Calculated properties

compound  symmetry  system  theory  remark  result  lab value
AgVF6  C2/m  +1% uniaxial strain along [010]  PBEsol  -  theoretical direct band gap 1.064 eV  -
Pb2Cd2SSe3  Pm  +1.2% shear strain between [001] and [010]  PBEsol  -  energy difference ΔE with respect to the unstrained lattice 0.260 meV per atom; stress in shear 0.283 GPa  -
NbMo2  No. 227  -  PBEsol+SOC  -  theoretical energy gap 0.00 eV  -
BaCaAg2Te2F2  No. 99  at 3 gigapascals  rVV10  -  theoretical energy gap 1.36 eV  -
ordered WGe0.5Si1.5  No. 99  -  HSE06  without LO-TO splitting  highest optical phonon frequency at Γ 453 cm⁻¹  -
Rb2GaF5  No. 123  -  HSE06  -  bulk modulus 24 GPa  -
Ga4BP4Sb  No. 160  at 12 gigapascals  PBEsol  -  theoretical energy gap 0.00 eV  -
CaB2S4  Cccm  -  r2SCAN  -  lowest zone-center optical phonon frequency (negative if imaginary) 87.87 cm⁻¹; average ε_∞ 4.979; static refractive index n(0) averaged over directions 2.231  -
ordered In0.2Ga0.8P  No. 119  -  r²SCAN+D4  -  lowest zone-center optical phonon frequency (negative if imaginary) 65.46 cm⁻¹; average ε_∞ 9.424; static refractive index n(0) averaged over directions 3.070  -
InAlBAs3  No. 31  -  B1WC  -  theoretical energy gap 1.16 eV  -
TiNbRu3Ga  No. 38  uniaxial [001] strain of -1.5%  PET-OMat-S (machine-learned potential)  -  lowest zone-center optical phonon frequency (negative if imaginary) 124.1 cm⁻¹  -
KCP  No. 9  -  M08-HX  -  theoretical energy gap 6.27 eV  -
Cu2HgPbS4  I-42m  +2% biaxial strain in the (001) plane  mBEEF  -  volume per atom 22.6 Å^3/atom  -
TiNiPd2  P4/mmm  -  HSE06  -  volume per atom 13.6 Å^3/atom  -
TiAu2  No. 10  -  HSE06  -  volume per atom 17.3 Å^3/atom  TiAu2 (I4/mmm): volume = 16.74 Å³/atom (diffraction)
Cd3ZnSeTe3  R3m  -  r2SCAN  -  direction-averaged hole mass m_h (harmonic mean) 0.237 m_0  -
GaAlNAs  No. 115  -  PBEsol  -  heat of formation -0.36 eV per atom  -
LuSnSbO6  P312  -  r2SCAN  doubtful  direction-averaged hole mass m_h (harmonic mean) 2.988 m_0  -
ordered In0.25Al0.75Sb  No. 25  -  SevenNet-l3i5 (machine-learned potential)  without LO-TO splitting  highest optical phonon frequency at Γ 276 cm⁻¹  -
Mg3MoP4  No. 31  uniaxial [100] strain of -1%  r2SCAN  -  theoretical energy gap 0.91 eV  -
HfZrMoIr  No. 99  -  LDA  -  density of states within about 0.2 eV of the Fermi energy 0.849 states/eV per atom; mean Fermi velocity ⟨v_F⟩ 3.233 10⁵ m/s  -
MoGeC2  No. 156  -  vdW-DF-C09  -  density of states within about 0.2 eV of the Fermi energy 0.427 states/eV per atom  -
TaSi  Pnma  -0.5% uniaxial strain along [001]  SevenNet-0 (machine-learned potential)  -  lowest zone-center optical phonon frequency (negative if imaginary) 45.98 cm⁻¹  -
Si4GePd3  R3  -  LAK  doubtful: it includes the strain energy of another functional's geometry  heat of formation 0.15 eV per atom  -